Simulation summary

With QSGW, we obtain for B3 Ca5 F1 O9 (Cm) (at the r²SCAN equilibrium geometry) a calculated Eg of 9.0 eV.

Calculations on B15 Na1 (Imma) with DFT-HSE06 yield a calculated Eg of 0.5 eV.

Experiment gives CdSb (Pbca) a band gap of 0.46 eV (298 K). With HSE06 with spin-orbit coupling, we obtain for CdSb (Pbca) (on the r2SCAN+rVV10 structure) a calculated Eg of 0.5 eV.

In the lab, LiGaSe2 (Pna21) shows a band gap of 3.34 eV (single crystal, 298 K). Calculations on LiGaSe2 (Pna21) (on the r2SCAN structure) with G₀W₀@r2SCAN yield a calculated Eg of 3.8 eV.

Experimentally, Rh2 S3 (Pbcn) has a band gap of 0.8 eV (orthorhombic, thermal gap). With B3LYP, we obtain for Rh2 S3 (Pbcn) (at the r²SCAN equilibrium geometry) a calculated Eg of 1.5 eV.

In experiments on Cd2GeO4 (Pnma), the band gap is 3.15 eV (indirect). With HSE06 with spin-orbit coupling, we obtain for olivine Cd2GeO4 (at the r²SCAN equilibrium geometry) a calculated Eg of 2.8 eV.

With evGW0, we obtain for As1 I1 Se1 (P21/c) (lattice parameters and atomic positions from r2SCAN+rVV10) a calculated Eg of 2.4 eV.

Measurements on Gd3Ga5O12 (Ia-3d) find a band gap of 5.7 eV (garnet, 298 K). With LC-ωPBE, we obtain for Gd3Ga5O12 garnet (at the r²SCAN equilibrium geometry) a calculated Eg of 10.6 eV.

With optB88-vdW, we obtain for dwornikite (NiSO4·H2O) a calculated Eg of 1.6 eV.

Experimentally, Li2WO4 (R-3) has an optical gap of 3.5 eV (indirect allowed Tauc fit, UV-Vis Kubelka-Munk Tauc plot). Calculations on phenacite-type Li2WO4 with HSE06, corrected for spin-orbit coupling yield a calculated Eg of 6.9 eV.

Calculations on pyrophanite (MnTiO3) (R-3) (on the r2SCAN+U structure) with B3LYP yield a calculated Eg of 3.7 eV.

Calculations on As1 K3 Se11 Ta2 (Cc) with vdW-DF3-opt2 yield a calculated Eg of 1.0 eV.

Experimentally, GaP (F-43m) has a band gap of 2.24 eV (p-type). With HISS, we obtain for zinc-blende GaP (F-43m) (on the r2SCAN structure) a calculated Eg of 2.5 eV.

When CsGdCdSe3 (Cmcm) is measured, the band gap is 2.54 eV (single crystal, (001) face). Calculations on CsGdCdSe3 (Cmcm) with rev-vdW-DF2 yield a calculated Eg of 1.4 eV.

In experiments on Cl3 Hg1 Tl1 (Pnma), the band gap is 2.74 eV (single crystal, 292 K, optical absorption edge). Calculations on Cl3 Hg1 Tl1 (Pnma) with DFT-r2SCAN yield a calculated Eg of 2.9 eV.

When IrSe2 (Pnma) is measured, the optical gap is 1.0 eV (298 K, approximate). Calculations on IrSe2 (Pnma) (on the r2SCAN structure) with DD-r2SCANH (remark: without spin–orbit coupling, which may invert its bands) yield a calculated Eg of 0.5 eV.

Experiment gives Cs1 O6 Sc1 Se2 (Pnma) an optical gap of 5.2 eV (298 K, UV-vis diffuse reflectance). With DD-r2SCANH with spin-orbit coupling, we obtain for Cs1 O6 Sc1 Se2 (Pnma) (at the r²SCAN equilibrium geometry) a calculated Eg of 7.5 eV.

Calculations on KSbSe2 (P-1) with r2SCANh yield a calculated Eg of 2.2 eV.

Experimentally, LuFeO3 (Pnma) has an optical gap of 2.06 eV (taking the gap as direct, at an unstated temperature, from a Tauc plot of absorbance, on a powder). With LC-ωPBE, we obtain for orthorhombic LuFeO3 (Pnma) (using the r2SCAN+U-optimized structure) a calculated Eg of 9.0 eV.

With HSEsol, we obtain for Pb4V2O4(Se2O5)(SeO3)4 (Fdd2) a calculated Eg of 3.7 eV.

Experimentally, SnS2 (P-3m1) has a band gap of 2.25 eV (2H polytype, hexagonal layered, single crystal, 300 K, FTIR optical absorption). With HSE06 with spin-orbit coupling, we obtain for 2H-SnS2 (P-3m1) (lattice parameters and atomic positions from r2SCAN+rVV10) a calculated Eg of 2.3 eV.

As measured, YAl3(BO3)4 (R32) has an optical gap of 7.5 eV (ultraviolet transmission cutoff). Calculations on YAB (YAl3(BO3)4) with HSE06+D3 yield a calculated Eg of 7.4 eV.

In the lab, B6 Yb1 (Pm-3m) shows a band gap of 0.32 eV (cubic hexaboride (CsCl-type arrangement), single crystal, 30 K, ARPES with K-dosing and non-parabolic dispersion fits). Calculations on B6 Yb1 (Pm-3m) (at the r²SCAN equilibrium geometry) with HISS yield a calculated Eg of 0.0 eV.

Calculations on Ba2GdInTe5 (Cmc21) with vdW-DF2 yield a calculated Eg of 0.5 eV.